rock-salt ScN; PET-OMAD-S (machine-learned potential); atomic volume 11.1 A^3/atom; vs expt.: volume = 10.94 Å³/atom (diffraction)
wurtzite BN, at 2.5 GPa; DFT (PBE); hole effective mass (harmonic mean over directions) 0.696 mₑ